We ran r²SCAN+rVV10 on AgAlS2 (P3m1, #156) and found that its volume is 18 Å³ per atom. When it is measured, the volume is 18.14 Å³/atom (diffraction). We ran r2SCAN on LiPd3H4 (I4/mmm) and found that its volume is 8 Å³ per atom. We ran r2SCAN on SrAuAl3 (I4mm) and found that its volume is 21 Å³ per atom. We ran PBEsol on HfTi2Mo (F-43m) and found that its volume is 17 Å³ per atom. When BeZrSe (P-3m1, #164) is calculated with PBEsol, the volume is 18 Å³ per atom. When Li2O2 (P-6, #174) is calculated with r2SCAN, the volume is 8 Å³ per atom. Experimentally, Li2O2 (P63/mmc) has a volume of 8.37 Å³/atom (diffraction). When rhombohedral perovskite LaAlO3 is calculated with r2SCAN, the volume is 11 Å³ per atom. Measurements on it find a volume of 11.05 Å³/atom (diffraction). We ran rev-vdW-DF2 on LiMoOBr2F3 (P-1, #2) and found that its volume is 19 Å³ per atom. When Ba(BrO3)2·H2O (Cc, #9) is calculated with r²SCAN+rVV10, the volume is 14 Å³ per atom. We ran r2SCAN on Si2B7P7 (R3m, #160) and found that its volume is 13 Å³ per atom. We ran r²SCAN+rVV10 on BeAlAsSe (Pmn21) and found that its volume is 20 Å³ per atom. We ran r2SCAN on Sr2Sb2O5 (P21/m) and found that its volume is 18 Å³ per atom. When TlAgBi2SnSe2S3 (R3m, #160) is calculated with r²SCAN+rVV10, the volume is 25 Å³ per atom. When LaCo2B2 (I4/mmm) is calculated with revTPSS, the volume is 13 Å³ per atom. We ran HSE06 on CsGaSi7Te12 (P1) and found that its volume is 45 Å³ per atom. We ran r2SCAN on Ti2MoCu (P4/mmm) and found that its volume is 15 Å³ per atom.